Computed values

Experimentally, LiAlO2 (P41212) at ambient pressure has a volume of 10.52 Å³/atom (diffraction). r2SCAN+D3(BJ) predicts that alpha-lithium aluminate (at p = 6 GPa) has a volume of 8 A^3/atom.

DFT-PBEsol predicts that NbSe2F [P4/mmm, #123] has a volume of 25 A^3/atom.

DFT-PBE predicts that ordered Ge0.5Si1.5C3 [Cm, #8] (biaxially strained by +1.2% in the (010) plane) has a volume of 10 A^3/atom.

DFT-r2SCAN predicts that Ga3Pd7 [C2/m, #12] (biaxially strained by -3% in the (001) plane) has a volume of 14 A^3/atom.

SevenNet-l3i5 (machine-learned potential) gives chalcopyrite lithium indium telluride [I-42d, #122] (biaxially strained by +4.5% in the (001) plane) a volume of 35 A^3/atom.

DFT-r2SCAN gives ReW3O12 [Cm, #8] (at p = 5 GPa) a volume of 13 A^3/atom.

Measurements on Pd3Mn (I4/mmm) find a volume of 14.83 Å³/atom (diffraction). SevenNet-0 (machine-learned potential) gives L12 Pd3Mn [Pm-3m] a volume of 15 A^3/atom.

In the lab, InSc3B (Pm-3m) at ambient pressure shows a volume of 18.96 Å³/atom (diffraction). LAK gives perovskite-type InSc3B (at p = 6 GPa) a volume of 20 A^3/atom.

DFT-PBE gives Au2BaSe2 [I4/mmm, #139] a volume of 25 A^3/atom.

MACE-MPA-0 (machine-learned potential) predicts that HgAg2 [P6/mmm, #191] has a volume of 20 A^3/atom.

Experiment gives unstrained Sn (I4/mmm) a volume of 29.51 Å³/atom (diffraction). AM05 predicts that bct Sn [I4/mmm] (-3.6% uniaxial strain along [100]) has a volume of 26 A^3/atom.

DFT-r2SCAN predicts that GaZn4Ni5 [P4/m, #83] has a volume of 12 A^3/atom.

PET-OMat-S (machine-learned potential) gives AlGa4InN6 [Cm, #8] a volume of 12 A^3/atom.

Experiment gives unstrained Bi2Se3 (Pnma) a volume of 28.11 Å³/atom (diffraction). GFN1-xTB (tight binding) predicts that bismuth selenide [Pnma, #62] (biaxially strained by -3% in the (010) plane) has a volume of 25 A^3/atom.

DFT (LDA) gives Ag2SiTeO6 [R3, #146] (biaxially strained by +3.6% in the (0001) plane) a volume of 12 A^3/atom.

In the lab, InSb (F-43m) shows a volume of 34.12 Å³/atom (diffraction). PET-OMat-S (machine-learned potential) gives β-tin-type indium antimonide a volume of 28 A^3/atom.